Computed values

Task: estimate the optB88-vdW result for tetragonal Hf1 N6 Nb1 Ti4 [P4/mmm, #123].
Answer: density of states within about 0.4 eV of the Fermi energy 0.437 states/eV per atom

Q: What does HSE06 give for cubic Cu1 La1 Pd1 Y1 [F-43m, #216]?
A: The lowest zone-centre optic mode frequency (negative when imaginary) is 49.81 cm-1.

Task: estimate the PBEsol result for tetragonal gadolinium oxyfluoride (GdOF) [P4/nmm, #129].
Answer: lowest zone-centre optic mode frequency (negative when imaginary) 88.55 cm-1

Task: estimate the r2SCAN result for tetragonal Pt2 Ta5 [I4/mmm, #139].
Answer: atomic volume 17 Å³ per atom

Task: estimate the mBEEF result for MgPb2S2Se [Immm].
Answer: hole conductivity effective mass (directional harmonic mean) 0.256 m₀

Q: What does SevenNet-l3i5 (machine-learned potential) give for orthorhombic Nb1 Si2 Ti3 [Cmmm, #65]?
A: The atomic volume is 16 Å³ per atom.

Task: estimate the r2SCAN result for tetragonal Co2 Ge1 Ni2 Pb1 [P4mm, #99] (remark: doubtful: the run may have ended in a false, metastable or unconverged electronic or spin state).
Answer: lowest zone-centre optic mode frequency (negative when imaginary) -136.2 cm-1

Q: What does DD-r2SCANH give for cubic Al1 Ga3 N4 [P-43m, #215] (+1.6% equibiaxial strain in (001))?
A: The theoretical E_gap is 3.9 eV.
Experimentally, Al1 Ga3 N4 (alloy, P63mc) has a band gap of 3.95 eV (film, 106 nm, 300 K, spectroscopic ellipsometry).

Task: estimate the HSE06 result for orthorhombic Be1 Mg2 O3 [Imm2, #44].
Answer: atomic volume 10 Å³ per atom

Task: estimate the PET-OMAD-S (machine-learned potential) result for cubic Pb4 S3 Se1 [Pm-3m, #221].
Answer: atomic volume 26 Å³ per atom

Q: What does optB88-vdW give for monoclinic Cl6 N1 O2 P1 [C2/m, #12] (remark: doubtful)?
A: The average electron effective mass is 5.99 m₀.

Q: What does HSE06 give for hexagonal Be1 Cd2 S1 Te2 [P6₃mc, #186] (constrained to the BeZn₂STe₂ lattice)?
A: The theoretical min. direct gap is 1.444 eV.

Q: What does PBEsol give for Hf2SnGeO8 [I-4m2]?
A: The atomic volume is 12 Å³ per atom.

Task: estimate the PBEsol result for trigonal Ag2 As2 Ca1 [P-3m1, #164].
Answer: density of states within about 0.2 eV of the Fermi energy 0.495 states/eV per atom, C11 113.6 GPa, C12 52.23 GPa, C13 45.70 GPa, C33 76.58 GPa and C44 -6.08 GPa

Q: What does PET-OMat-S+D3(BJ) (machine-learned potential) give for tetragonal Mg5 N2 Sb2 Sr1 [I4/mmm, #139]?
A: The mean κ_lat (T = 300 K) is 3.909 W/(m K), the in-plane (⊥ c) lattice thermal conductivity at 300 K is 4.228 W/(m K), the c-axis lattice thermal conductivity at 300 K is 3.271 W/(m K) and the mean κ_lat of the monoisotopic crystal at T = 300 K is 3.951 W/(m K).

Q: What does r2SCAN+D3(BJ)-ATM give for tetragonal Cd1 F4 Rb2 [I4/mmm, #139] (+0.8% equibiaxial strain in (001))?
A: The atomic volume is 19 Å³ per atom.

Q: What does optB88-vdW give for 1T-SnSe2 [P-3m1]?
A: The atomic volume is 27 Å³ per atom.
Experimentally, it has a volume of 25.73 Å³/atom (diffraction).

Task: estimate the r2SCAN+D3(BJ)-ATM result for rhombohedral Ga1 In3 Se4 [R3m, #160] (-1.5% equibiaxial strain in (0001)).
Answer: atomic volume 28 Å³ per atom

Task: estimate the GAM result for Ta3Mg [P4/mmm].
Answer: lowest zone-centre optic mode frequency (negative when imaginary) 118.2 cm-1

Q: What does r2SCAN give for LaAgZnAl2 [I-4m2]?
A: The mass density is 5.833 g/cc, the ⟨dNN⟩ is 2.753 angstrom, the lattice parameter along the a axis is 4.426 angstrom, the c is 10.64 angstrom and the average nearest-neighbor distance at the 4-coordinate Ag site is 2.601 angstrom.

Task: estimate the PBEsol result for orthorhombic Si2 Ta1 Ti1 [Immm, #71].
Answer: Poisson's ratio (Voigt–Reuss–Hill average) 0.293, longitudinal sound velocity vl (polycrystalline) 5.846 km/s, speed of sound (shear waves, polycrystal) 3.164 km/s and elastic-constant Debye temperature TD 428.1 K

Q: What does r2SCAN give for hexagonal Ge1 Si1 [P-6m2, #187]?
A: The theoretical min. direct gap is 0.821 eV.

Q: What does DD-RSH-CAM give for tetragonal Al1 B1 F4 [I-42m, #121] (constrained to the GaBF₄ lattice)?
A: The theoretical min. direct gap is 7.057 eV.

Task: estimate the GAM result for rhombohedral Hf1 S8 Sn3 [R-3m, #166].
Answer: ΔHf -0.4 eV/atom

Q: What does WC give for trigonal Cd2 F6 Sr1 [P-31m, #162]?
A: The bulk modulus K is 68 GPa.

Q: What does PBEsol give for monoclinic As3 Mg2 P1 Si2 [C2, #5]?
A: The elastic-constant Debye temperature TD is 343.3 K.

Q: What does MACE-MPA-0 (machine-learned potential) give for InAgCu2Sn8 [I4/mmm]?
A: The bulk modulus K is 50 GPa.

Q: What does SevenNet-l3i5 (machine-learned potential) give for hexagonal Ga1 Os1 Zr1 [P-62m, #189]?
A: The C44 is 38.16 GPa, the Poisson's ratio (Voigt–Reuss–Hill average) is 0.418, the longitudinal sound velocity vl (polycrystalline) is 4.397 km/s, the speed of sound (shear waves, polycrystal) is 1.654 km/s and the elastic-constant Debye temperature TD is 218.6 K.

Q: What does vdW-DF-cx give for tetragonal sodium azide (NaN₃) [I4/mcm, #140]?
A: The lowest zone-centre optic mode frequency (negative when imaginary) is 119.7 cm-1.

Q: What does r2SCAN give for orthorhombic Cr1 Hf2 N3 [Immm, #71]?
A: The ΔHf is -1.5 eV/atom.

Q: What does r2SCAN give for orthorhombic Fe1 Ni5 [Cmmm, #65] (constrained to the PdNi₅ lattice)?
A: The ⟨dNN⟩ is 2.506 angstrom and the average nearest-neighbor distance at the 12-coordinate Fe site is 2.520 angstrom.

Task: estimate the PET-MAD-S 1.6 (machine-learned potential) result for triclinic Cd1 Hg5 S2 Se4 [P1, #1] (+1% equibiaxial strain in (001)).
Answer: atomic volume 29 Å³ per atom